DFT results

1. W2MoS5Se, two-dimensional (2D) nanosheet, uniaxial strain of -1% parallel to the shortest primitive vector: GFN1-xTB (tight binding) theoretical bandgap energy 1.77 eV
2. GeV2C2Sn (P3m1): rev-vdW-DF2 mean atomic volume 15.7 Å³ per atom
3. Al2SiO5 (Pnnm), +3% uniaxial strain along [001]: DFT (PBEsol) a 7.702 Å, unit-cell parameter b 7.871 Å, unit cell dimension c 5.751 Å, density 3.087 g/cm³, mean NN distance 1.714 Å, shortest O nearest-neighbour distance 1.630 Å [measured: Al2SiO5 (Pnnm): a = 7.793, b = 7.897, c = 5.556 Å (diffraction, on the paper's own axes); unstrained Al2SiO5 (andalusite, Pnnm): density 3.17 g/cm³ (single crystal)]
4. matlockite (PbFCl), -1.5% isotropic strain within the (001) plane: DFT (PBE) mean atomic volume 20.9 Å³ per atom [measured: unstrained PbFCl (P4/nmm): volume 20.31 Å³/atom (diffraction)]
5. HfGeSiO6 (No. 3): DFT-LDA (remark: doubtful) hole effective mass mh* harmonically averaged over directions 2.598 m_e
6. KNO3 (R3m), +2% uniaxial strain along [1-100]: DFT (PBE) theoretical bandgap energy 2.98 eV
7. Ga2PSb (No. 115), cell parameters taken from In2PSb: PBEsol+D3(BJ) minimum optical phonon frequency ω_min at the Γ point (imaginary modes negative) 78.13 cm-1
8. PbSnS2 (R-3m): r2SCAN meta-GGA (remark: doubtful: it includes the strain energy of another functional's geometry) formation energy per atom -0.54 eV atom⁻¹
9. SnSi4C5 (No. 160): GFN1-xTB (tight binding) (remark: without LO-TO splitting) ω_max(Γ) 877 cm-1
10. LiVF4 (No. 109), +2.4% isotropic strain within the (100) plane: DFT (PBEsol) mean atomic volume 11.1 Å³ per atom
11. AuInSn (No. 38), uniaxial strain ∥ [001]: +1%: DFT-LDA density of states within about 0.4 eV of the Fermi energy 0.392 states/eV per atom
12. Cd5S4Se (No. 160), +0.8% isotropic strain within the (10-10) plane: DFT (PBEsol) strain energy per atom 0.638 meV per atom, mean in-plane stress σ∥ (positive = tensile) 0.628 GPa